DFT results

1. BeSiC [Cmcm, #63]: r2SCAN cell volume per atom 10.0 Å3/atom
2. RbGdS2 [R-3m]: r2SCAN+rVV10 cell volume per atom 27.6 Å3/atom; vs measured: volume 27.71 Å³/atom (293 K, diffraction)
3. Ga2Ru2NdB [P4/mmm, #123]: PBE cell volume per atom 16.4 Å3/atom
4. CuLu2TlS4 [Cmcm, #63]: r2SCAN, of the electrons alone, at long wavelengths n 2.690, birefringence magnitude 0.075
5. KTlSe2 [I4/mcm]: r2SCAN net magnetization 0.00 μ_B/atom
6. GaCaSi [P-6m2, #187]: r2SCAN bulk modulus B0 64 GPa
7. vanadium dioxide(M1): r2SCAN+U fit to orders, Monte Carlo TC from Jij fitted to energies of spin configurations 222 K
8. Ti3Sb [I4/mcm]: PBE G 54 GPa, Young's modulus 139 GPa
9. Ag3Rb3Sb2 [R-3m, #166]: r2SCAN net magnetization 0.00 μ_B/atom
10. CrPt [P4/mmm], no spin: PBE calculated VBM–CBM gap 0.00 eV
11. Lu3H2Te3F [P-6m2, #187]: r2SCAN+rVV10 calculated VBM–CBM gap 1.66 eV
12. B1 hafnium carbide: r2SCAN G 195 GPa, Young's modulus 463 GPa; vs measured: shear modulus 179 GPa (ceramic, 298 K, self-bonded sintered compact), Young's modulus 464 GPa